Crystal & Symmetry & Case & Theory & Remark & Result & lab value \\
\hline
vaesite (nickel disulfide) & - & (001) face, slab thickness = 5.5 Å & PBE & doubtful: it includes the strain energy of another functional's geometry & surface energy σ 0.11 J/m² & - \\
orthorhombic CrMn$_2$Se$_3$ (100) & Immm, No. 71 & slab thickness = 3.7 Å & PBEsol & - & near-Fermi-level density of states (DOS, window half-width ≈ 0.2 eV) 0.418 states/eV per atom; electron spin polarization in an energy window around E$_F$ 19.84 %; largest on-site spin moment 4.058 Bohr magnetons & - \\
LiNH$_{2}$O$_{3}$ & P2$_{1}$/c, #14 & nanosheet, layer count 1 & rev-vdW-DF2 & - & theoretical direct band gap 2.564 eV & - \\
tetragonal BiCa$_6$Cl$_6$P & P4/mmm, No. 123 & neutral Cl vacancy defect (Vac$_{Cl}$) (site 2 of 3), 28-atom simulation cell & PBE & - & mean radial displacement of the defect's first coordination shell (positive outward) 0.049 angstrom; greatest distance moved by any host atom 0.049 angstrom & - \\
cubic Ba$_2$O$_6$SnTi & Fm$\bar{3}$m, No. 225 & neutral O vacancy defect (Vac$_{O}$), 30-atom supercell, referenced to the pure elements & r2SCAN & doubtful: it includes the strain energy of another functional's geometry & formation energy 4.46 eV & - \\
hexagonal GaTe & P63/mmc & sheet, 2 layers & rev-vdW-DF2 & - & theoretical direct band gap 1.195 eV & GaTe (P63/mmc): smallest direct gap = 1.45 eV (film, optical transmission) \\
rhombohedral GaInSSe & R3m, No. 160 & 2D form, 1L & PBE0 & doubtful & ionization potential 6.84 eV & - \\
MgCd5Se3Te3 & P3m1 & S substituting for Te (next to 3 Cd and 1 Mg), 1 in 9 & PBEsol & - & ΔE$_{sub}$ -0.68 eV & - \\
chalcopyrite copper gallium telluride (110) & - & slab thickness = 6.4 Å & HSE03 & - & theoretical direct band gap 1.204 eV & bulk CuGaTe2 (chalcopyrite, I-42d): band gap = 1.23 eV \\
Ga4Sb3P & P-43m & - & LDA+SOC & - & near-Fermi-level density of states (DOS, window half-width ≈ 0.4 eV) 0.053 states/eV per atom & - \\
BaSi2 & P6/mmm & (11-20) surface, 10.2 Å film & LDA & - & surface energy σ 0.57 J/m² & - \\
hexagonal GeHfMn (10$\bar{1}$0) & P$\bar{6}$2m, No. 189 & slab thickness = 22.6 Å & PBEsol & doubtful & net magnetic moment μ 0.67 Bohr magnetons per atom & - \\
monoclinic AlGaInN$_3$ & Cm, No. 8 & - & PBE & - & ΔH$_{mix}$ relative to InGa$_2$N$_3$ (Cm) and InAl$_2$N$_3$ (Cm) -1.824 meV/atom & - \\
β-Si3N4 & P63/m & Sb substituting for Si, 1 in 12 & PBEsol0 & doubtful & net μ$_{spin}$ per cell 0.000 Bohr magnetons; largest on-site spin moment 0.000 Bohr magnetons & - \\
In3GaN4 & Cm & (010) surface, 7.0 Å film & PBE & - & ionization potential 5.40 eV & - \\
trigonal C$_4$Si$_2$TaTi & P3m1, No. 156 & - & SCAN & - & near-Fermi-level density of states (DOS, window half-width ≈ 0.4 eV) 0.237 states/eV per atom & - \\
orthorhombic IrS$_4$Ta & Pmn2$_1$, No. 31 & 2D form, 2 ML & PET-OMat-S+D3(BJ) (machine-learned potential) & - & energy of cleavage 0.49 J/m² & - \\
tetragonal CoFeMn (100) & I4mm, No. 107 & slab thickness = 7.0 Å & PBEsol & doubtful & largest on-site spin moment 3.676 Bohr magnetons & - \\
monoclinic Si$_3$Sn$_5$ & Cm, No. 8 & C substituting for Sn (C$_{Sn}$) (site 5 of 5), C doping level: 10% & PBEsol & - & theoretical occupied-unoccupied gap 0.000 eV & - \\
W4S3Se3Te2 & P3m1 & Cl substituting for Te (site 1 of 2), 1 in 6 & rev-vdW-DF2 & doubtful & net μ$_{spin}$ per cell 0.182 Bohr magnetons; largest on-site spin moment 0.030 Bohr magnetons & - \\
trigonal SSeSn & P3m1, No. 156 & neutral S vacancy defect (Vac$_{S}$) (site 2 of 2), 24-atom supercell, referenced to the pure elements & MACE-MPA-0+D3(BJ) (machine-learned potential) & - & formation energy 1.76 eV & - \\
BN & P-6m2 & sheet, 4 layers & rev-vdW-DF2 & - & mean NN distance 1.449 angstrom; geometric thickness (center to center of the outermost atoms) 9.793 angstrom; average spacing between neighboring layers 3.264 angstrom & - \\
Y4As2S3 & P-6m2 & - & optB88-vdW & - & formation energy -1.83 eV/atom & - \\
zinc-blende InAs & F-43m & neutral As vacancy, 32-atom cell & PBEsol & doubtful & net μ$_{spin}$ per cell 0.272 Bohr magnetons; largest on-site spin moment 0.011 Bohr magnetons & - \\